NbRu2Al (space group Fm-3m), +1% biaxial strain in the (001) plane by HSE06 => average volume per atom 14.6 Å3/atom; vs experimental value: unstrained NbRu2Al (Fm-3m): volume = 14.43 Å³/atom (diffraction)
Mg6In2N (space group P4/mmm, no. 123) by HSE06 => average volume per atom 19.3 Å3/atom